Calculated properties

Within LDA, AgGa2Si5 (space group C2/m) (remark: doubtful) is found to have an electronic DOS in a window of about ±0.2 eV centered on the Fermi energy of 0.327 states/eV per atom.
Within HSE06, tetragonal Au$_{3}$AgZn$_{2}$ (space group P4/mmm, #123) (remark: doubtful: it relaxed to a cell whose proportions differ from the given one's by over 8%) is found to have an electronic DOS in a window of about ±0.2 eV centered on the Fermi energy of 0.218 states/eV per atom, an elastic stiffness constant C$_{11}$ of 110.7 GPa, an elastic stiffness constant C$_{12}$ of 117.5 GPa, an elastic stiffness constant C$_{13}$ of 123.7 GPa, an elastic stiffness constant C$_{33}$ of 110.1 GPa and an elastic stiffness constant C$_{44}$ of 51.14 GPa.
trigonal Cd$_{6}$S$_{5}$Se (space group P31m, #157) was studied in mBEEF, where its CBM effective mass equals 0.17 m₀.
Within MACE-MPA-0+D3(BJ) (machine-learned potential), NaTaOCl4 (space group C2) is found to have a ΔH$_{f}$ of -1.96 eV atom⁻¹.
Within vdW-DF-C09, monoclinic ordered Zn$_{0.5}$Cd$_{0.5}$P$_{2}$ (space group Pc, #7) is found to have a computed VBM–CBM gap of 1.40 eV.
orthorhombic K$_{3}$F$_{2}$Br (space group Immm, #71) (+3% uniaxial deformation along [100]) was studied in r2SCAN, where its strain-induced change in total energy equals 1.471 meV atom⁻¹ and its tension-positive uniaxial stress equals 0.616 GPa.
Within HSE06, orthorhombic IrPt$_{2}$Ag (space group Pmmm, #47) (in the IrPt$_{2}$Cu lattice) is found to have a min. optical phonon freq. at Γ (imag. as negative) of 111.1 cm-1.
cubic CuGaC$_{4}$P$_{4}$ (space group P-43m, #215) was studied in LDA, where its CBM effective mass equals 1.40 m₀.
Within DD-RSH-CAM, SrO2 (space group C2/c) (-0.75% biaxial strain in the (001) plane) is found to have a computed VBM–CBM gap of 7.33 eV.
Within WC, Mn2Ge (space group P63/mmc) (+1% biaxial strain in the (0001) plane) is found to have an electronic DOS in a window of about ±0.2 eV centered on the Fermi energy of 0.926 states/eV per atom, a spin polarization P close to the Fermi level of -27.49 % and a maximum spin magnetic moment on a single atom of 2.673 μB.
hexagonal WPt$_{5}$ (space group P-62m, #189) (+3% [1-100] uniaxial strain, lateral dimensions fixed) was studied in SevenNet-0 (machine-learned potential), where its strain-induced change in total energy equals 13.57 meV atom⁻¹ and its tension-positive uniaxial stress equals 8.550 GPa.
tetragonal MnBeZn$_{2}$O$_{4}$ (space group I-42m, #121) (-2.4% [110] uniaxial strain, lateral dimensions fixed) was studied in CAM-B3LYP (remark: without LO-TO splitting), where its top zone-centre optical mode equals 692 cm-1.
Within HSE06, CoPtCu10 (space group C2/m) (at 3 GPa) is found to have an electronic DOS in a window of about ±0.4 eV centered on the Fermi energy of 0.229 states/eV per atom, a spin polarization P close to the Fermi level of -4.60 % and a maximum spin magnetic moment on a single atom of 2.004 μB.
Ti$_{2}$ZnN MAX phase (+1.2% uniaxial deformation along [1-100]) was studied in PBEsol, where its average volume per atom equals 12.8 Å3/atom.
Within r2SCAN, TaPd2Al (space group P4/mmm) (-1% biaxial strain in the (001) plane) is found to have a lattice parameter a of 2.857 Å, a unit-cell edge length c of 7.322 Å, a mass density of 11.69 g/cc, a mean nearest-neighbor separation of 2.660 Å, a minimum first-shell distance around Al of 2.595 Å and a longest center-to-vertex distance in the Al coordination polyhedron of 2.857 Å.
rhombohedral ordered Mg$_{0.8}$Zn$_{0.2}$O (space group R3m, #160) was studied in r2SCAN, where its average volume per atom equals 11.9 Å3/atom.
Within rVV10, rhombohedral GeSb$_{2}$Te$_{4}$ (GST124) (space group R3m, #160) (remark: without LO-TO splitting) is found to have a top zone-centre optical mode of 171 cm-1. When GeSb2Te4 (alloy, R-3m) is measured, the highest zone-centre phonon is 172.5 cm⁻¹ (film, Raman scattering at 633 nm).
orthorhombic YCoAl$_{2}$ (space group Cmcm, #63) (+1% uniaxial deformation along [100]) was studied in PET-OMat-S (machine-learned potential), where its average volume per atom equals 17.8 Å3/atom.
rhombohedral Mg$_{2}$Zn$_{3}$SSe$_{4}$ (space group R3m, #160) (+1.6% (10-10) biaxial strain) was studied in HSE06, where its unit-cell edge length c equals 50.81 Å, its mass density equals 4.075 g/cc, its mean nearest-neighbor separation equals 2.473 Å, its minimum first-shell distance around Zn equals 2.368 Å, its longest center-to-vertex distance in the Zn coordination polyhedron equals 2.500 Å and its strain perpendicular to the (10-10) plane equals -1.344 %.
Within r2SCAN, InAlAsSb (space group P2221) (remark: without LO-TO splitting) is found to have a top zone-centre optical mode of 330 cm-1.
Within SevenNet-0 (machine-learned potential), tetragonal Sc$_{3}$VRu$_{4}$ (space group P4/mmm, #123) is found to have a bulk elastic modulus of 185 GPa.
Within HSE06, Ti3Ir2Si3 (space group P-62m) is found to have a computed VBM–CBM gap of 0.00 eV.
Within PBEsol, trigonal BaPtSeO$_{6}$ (space group P312, #149) (in the BaPtTeO$_{6}$ lattice) is found to have a min. optical phonon freq. at Γ (imag. as negative) of 78.39 cm-1, a mean electronic dielectric constant ε$_{∞}$ of 5.030, an orientationally averaged refractive index in the long-wavelength limit of 2.243 and a Δn (n$_{e}$ − n$_{o}$) of -0.566.
Within r2SCAN, orthorhombic CaInCl$_{3}$ (space group Cmcm, #63) is found to have a m$_{h}$* (harmonic average over directions) of 1.653 m₀.
Within PBEsol, monoclinic Sr$_{4}$AgAu$_{3}$Bi$_{4}$ (space group Cm, #8) is found to have an electronic DOS in a window of about ±0.4 eV centered on the Fermi energy of 0.106 states/eV per atom and a ΔE$_{mix}$ vs. P63mc SrAuBi and P63mc SrAgBi of 0.797 meV atom⁻¹.
Within HSE06, orthorhombic Pb$_{2}$Si$_{5}$C (space group Cmm2, #35) is found to have a computed VBM–CBM gap of 0.00 eV.
monoclinic HgZn$_{3}$SeTe$_{2}$S (space group Pm, #6) was studied in PET-OMat-S (machine-learned potential), where its ΔH$_{f}$ equals -0.47 eV atom⁻¹.
Within r2SCAN, trigonal GaAl$_{2}$PSb$_{2}$ (space group P3m1, #156) is found to have a lattice parameter a of 4.206 Å, a unit-cell edge length c of 10.31 Å, a mass density of 4.184 g/cc and a mean nearest-neighbor separation of 2.517 Å.
InGeAsS (space group P3m1) was studied in PET-OMAD-S+D3(BJ) (machine-learned potential), where its min. optical phonon freq. at Γ (imag. as negative) equals 41.71 cm-1.
tetragonal CsNbO$_{3}$ (caesium niobate) (space group P4mm, #99) was studied in MACE-MPA-0 (machine-learned potential), where its average volume per atom equals 19.3 Å3/atom. As measured, CsNbO3 (P21/c) has a volume of 18.67 Å³/atom (diffraction).
Within HSE06, L12 MgAl$_{3}$ (in the MgGa$_{3}$ lattice) (remark: doubtful) is found to have a mean magnitude of the group velocity on the Fermi surface of 14.66 10⁵ m/s.
tetragonal TlBiF$_{4}$ (space group P4/mmm, #123) was studied in HSE06, where its computed smallest valence-to-conduction band gap at the same k-point equals 5.165 eV.